* SrRh2Zn (space group R-3m): r²SCAN volume 22.2 Å³ per atom
* C9H15NO4 (space group P-1): r2SCAN+rVV10 volume 8.0 Å³ per atom
* Mn3Ga2Cl8 (space group C2/m): r2SCAN+U+rVV10 volume 25.8 Å³ per atom
* Rb2NaPdF6 (space group I4/mmm): r²SCAN volume 15.6 Å³ per atom
* C13H11ClO4 (space group P-1): r2SCAN+rVV10 volume 9.7 Å³ per atom
* BiK9P4S16 (space group P21212): r2SCAN+rVV10 volume 25.8 Å³ per atom [measured: volume = 26.44 Å³/atom (273 K, diffraction)]
* Cu2Sr2AsP (space group P-6m2): r²SCAN volume 21.5 Å³ per atom
* Ir2NpP2 (space group P4/nmm): r²SCAN volume 16.3 Å³ per atom